First-principles data

DFT-PBE run on K2NiP2 in Cmcm finished: volume per atom = 25 Å^3/atom; vs experiment: volume 24.76 Å³/atom (diffraction)
r²SCAN+U+rVV10 run on LiMnO2 in Pmmn finished: largest atomic magnetic moment = 3.26 μ_B, spontaneous magnetization = 0.00 T, energy change from FM to the most stable non-FM ordering = -97 meV per magnetic atom; vs experiment: ordered moment 3.69 μB (for Mn, 11 K, neutron powder diffraction)
DFT-r2SCAN run on LaPdAl2 in Cmcm, element: H finished: calculated band gap after filling with hydrogen = 0.00 eV
DFT-r2SCAN run on EuPdGa2 in Cmcm finished: E_form = -0.7 eV per atom